Computed values

cubic germanium telluride [Fm-3m] was studied in rev-vdW-DF2, where its average volume per atom equals 27.0 Å³/atom. In the lab, it shows a volume of 27.16 Å³/atom (diffraction).
Au₂SiO₃ [P4₁] was studied in HSE06 hybrid DFT, where its calculated minimum direct band gap equals 2.90 eV, its bandgap calculated with spin–orbit coupling (SOC) equals 2.80 eV and its ρ equals 6.45 g cm⁻³.
The (111) surface plane of Nb₅Ge₃ [I4/mcm] was studied in r2SCAN meta-GGA, where its specific surface energy equals 2.10 J/m2.
Within r2SCAN+rVV10, Ca3GeSe2S2 [P21] is found to have a decomposition energy (negative if stable) of 42 meV/atom.
Ga23Si2As12P11 [P3m1] was studied in HSE06 hybrid DFT, where its magnetization M equals 0.00 μ_B/atom.
Within r2SCAN+rVV10, CsBiO₂ [C2/c] is found to have a ρ of 6.63 g cm⁻³, a decomposition energy (negative if stable) of -12 meV/atom and an atomisation energy per atom of 3.76 eV atom⁻¹.
The (10-11) surface plane of Y₇Ga₁₆Pb [P6/mmm] was studied in r2SCAN meta-GGA, where its specific surface energy equals 1.02 J/m2.
Ca₂Y₂Se₅ [P-3m1] was studied in r2SCAN+rVV10, where its average volume per atom equals 27.2 Å³/atom.